Simulation summary

| compound | space group | functional | mean atomic volume [Å3/atom] | experiment |
|---|---|---|---|---|
| TiSI | Pmmn, No. 59 | r²SCAN+rVV10 | 25.0 | - |
| LuOF | P42/mmc | r²SCAN+rVV10 | 12.2 | - |
| MnFe4Si3 | Im-3m | DFT-r2SCAN | 10.4 | - |
| BaPbAu2Cl4F2 | Cmm2, No. 35 | DFT-r2SCAN | 24.3 | - |
| CsAu2As | Pnma, No. 62 | DFT-r2SCAN | 37.2 | - |
| GaTaF6 | R-3, No. 148 | r²SCAN+U | 17.7 | - |
| C4N4S4 | C2/m, No. 12 | HSE06+D3 | 16.1 | - |
| Mn2CuAlSi3 | I4mm | DFT-r2SCAN | 11.5 | - |
| K2SrP4O12 | I-4 | DFT-HSE06 | 15.3 | volume = 14.74 Å³/atom (296 K, diffraction) |
| Mn3W2Cl12 | Cm, No. 8 | r²SCAN+U+rVV10 | 24.9 | - |
| ScIrSi2 | Pnma, No. 62 | DFT-r2SCAN | 15.2 | - |
| tetragonal BaCu2S2 | - | DFT-PBE | 19.4 | BaCu2S2 (Pnma): volume = 19.67 Å³/atom (diffraction) |
| Mg2ZnWO6 | R3, No. 146 | DFT-r2SCAN | 10.5 | - |
| Y2Th5O13 | P1, No. 1 | DFT-r2SCAN | 15.1 | - |
| FeF3 (ferric fluoride) | R-3, No. 148 | r²SCAN+U | 14.1 | FeF3 (R-3c): volume = 12.98 Å³/atom (diffraction) |
| NaPd2H4 | I41/a, No. 88 | DFT-r2SCAN | 10.3 | - |
| RbTaN2 | I-42d, No. 122 | DFT-PBE | 20.2 | - |
| LiBiBeO3 | P-1, No. 2 | DFT-r2SCAN | 13.9 | - |
| Sr3Ni4Pt2Zn6 | I4/mmm, No. 139 | r²SCAN+rVV10 | 17.9 | - |
| AgTaO3 (silver tantalate) | R-3c, No. 167 | DFT-r2SCAN | 12.1 | AgTaO3 (R3c): volume = 12.10 Å³/atom (diffraction) |
| AuRhTeBr2 | P21/m, No. 11 | r²SCAN+rVV10 | 27.0 | - |
| NiTaTe5 | Cmcm | r²SCAN+rVV10 | 26.7 | - |
| CsFeCrF6 | Imma, No. 74 | r²SCAN+U | 15.8 | - |
| Ti6CuZn2 | I4/mmm, No. 139 | DFT-r2SCAN | 15.8 | - |